GFN1-xTB (tight binding) predicts that Pb3CdTe4 [Imma] has a mean atomic volume of 29.9 Å³/atom.

MACE-MPA-0 (machine-learned potential) gives Mo4InS8 [F-43m, No. 216] a mean atomic volume of 19.0 Å³/atom.

PET-OMat-S (machine-learned potential) gives BiRuO3 [Pm-3m, No. 221] a mean atomic volume of 12.6 Å³/atom.

r²SCAN gives cubic antiperovskite Li3OCl a mean atomic volume of 11.4 Å³/atom.

DFT-LDA gives Pt3CoSi4 [P2_1/m, No. 11] (under biaxial strain of +2% in the (010) plane) a mean atomic volume of 14.0 Å³/atom.

PET-OMat-S (machine-learned potential) gives Ag5CuSn2 [Pmm2, No. 25] (under biaxial strain of -3% in the (010) plane) a mean atomic volume of 18.4 Å³/atom.

PET-MAD-S 1.6 (machine-learned potential) predicts that wurtzite ZnSe [P63mc] (+1% biaxial strain in the (0001) plane) has a mean atomic volume of 23.1 Å³/atom. In the lab, unstrained ZnSe (P63mc) shows a volume of 22.39 Å³/atom (diffraction).

MACE-MPA-0 (machine-learned potential) predicts that TiSi2O6 [C222, No. 21] (under biaxial strain of -1.5% in the (001) plane) has a mean atomic volume of 15.8 Å³/atom.

GGA-PBE gives BaFe8Cd3 [I4_1/amd, No. 141] a mean atomic volume of 17.3 Å³/atom.

GGA-PBE gives ordered Sc0.5In0.5N [R-3m, No. 166] a mean atomic volume of 12.3 Å³/atom.

MACE-MPA-0 (machine-learned potential) gives ordered Hf0.5Ti0.5O2 [I-4m2, No. 119] (under biaxial strain of -1.6% in the (001) plane) a mean atomic volume of 12.9 Å³/atom.

GGA-PBE gives Hf3CrMn2 [Fd-3m, No. 227] a mean atomic volume of 16.5 Å³/atom.